DFT results

According to r2SCAN+rVV10, Cs₂NaAu₃As₂ (space group R-3m, no. 166) has an average volume per atom of 28.6 Å^3/atom. At the r2SCAN+rVV10 level, InPS4 (space group I-4) shows an average volume per atom of 24.0 Å^3/atom. In the lab, InPS4 (I-4) shows a volume of 23.87 Å³/atom (diffraction). At the r²SCAN level, CsUO3Cl (space group C2/m) shows an average volume per atom of 23.9 Å^3/atom. When CsUO3Cl (P21/m) is measured, the volume is 22.59 Å³/atom (296 K, diffraction). According to r2SCAN+U, Ca₂MnRuO₆ (space group P2₁/c, no. 14) has an average volume per atom of 11.1 Å^3/atom.